ordered In0.8Ga0.2As [#119]
functional: GGA-PBE
remark: without LO-TO splitting
maximum zone-center phonon frequency (no LO-TO splitting): 233 cm⁻¹
lab value: In0.8Ga0.2As (alloy, F-43m): highest zone-centre phonon 250 cm⁻¹ (far-infrared reflectivity)

TaMoO4 [#113]
functional: PET-OMat-S (machine-learned potential)
remark: doubtful: it relaxed to a cell whose proportions differ from the given one's by over 8%; without LO-TO splitting
maximum zone-center phonon frequency (no LO-TO splitting): 802 cm⁻¹

CaPbHf2O6 [Pmm2]
functional: MACE-MPA-0 (machine-learned potential)
remark: without LO-TO splitting
maximum zone-center phonon frequency (no LO-TO splitting): 755 cm⁻¹

Al3NAs2 [I-4m2]
functional: PBE+D3(BJ)
remark: without LO-TO splitting
maximum zone-center phonon frequency (no LO-TO splitting): 489 cm⁻¹

Bi2O2Se [#139], +1.6% biaxial strain in the (001) plane, other dimensions held
functional: GGA-PBEsol
remark: without LO-TO splitting
maximum zone-center phonon frequency (no LO-TO splitting): 411 cm⁻¹

KAsO2 [#166]
functional: SevenNet-0 (machine-learned potential)
remark: without LO-TO splitting
maximum zone-center phonon frequency (no LO-TO splitting): 367 cm⁻¹

TiWCo6 [#123]
functional: PET-OMat-S (machine-learned potential)
remark: without LO-TO splitting
maximum zone-center phonon frequency (no LO-TO splitting): 267 cm⁻¹

Zr3CN [#160]
functional: PET-OMAD-S (machine-learned potential)
remark: without LO-TO splitting
maximum zone-center phonon frequency (no LO-TO splitting): 562 cm⁻¹

MgHgZnTe3 [#8]
functional: MACE-MPA-0+D3(BJ) (machine-learned potential)
remark: without LO-TO splitting
maximum zone-center phonon frequency (no LO-TO splitting): 250 cm⁻¹

ordered CdS0.5Se0.5 [#115]
functional: PET-OMat-S (machine-learned potential)
remark: without LO-TO splitting
maximum zone-center phonon frequency (no LO-TO splitting): 235 cm⁻¹

ordered In0.25Ga0.25Al0.5N [#111], at 2.5 GPa
functional: MACE-MPA-0+D3(BJ) (machine-learned potential)
remark: without LO-TO splitting
maximum zone-center phonon frequency (no LO-TO splitting): 696 cm⁻¹

anhydrite (CaSO4) [#63], +0.5% biaxial strain in the (100) plane
functional: GGA-PBEsol
remark: without LO-TO splitting
maximum zone-center phonon frequency (no LO-TO splitting): 1100 cm⁻¹
lab value: unstrained CaSO4 (Cmcm): highest zone-centre phonon 1160 cm⁻¹ (Raman)

dhcp Au
functional: GGA-PBEsol
remark: without LO-TO splitting
maximum zone-center phonon frequency (no LO-TO splitting): 150 cm⁻¹

ordered Ge0.125Si0.875 [#115]
functional: revPBE
remark: without LO-TO splitting
maximum zone-center phonon frequency (no LO-TO splitting): 489 cm⁻¹

anti-NiAs-type NbN
functional: GGA-PBE
remark: without LO-TO splitting
maximum zone-center phonon frequency (no LO-TO splitting): 637 cm⁻¹

RbPbBr3 [#221], on the lattice of RbCdBr3
functional: r²SCAN
remark: without LO-TO splitting
maximum zone-center phonon frequency (no LO-TO splitting): 195 cm⁻¹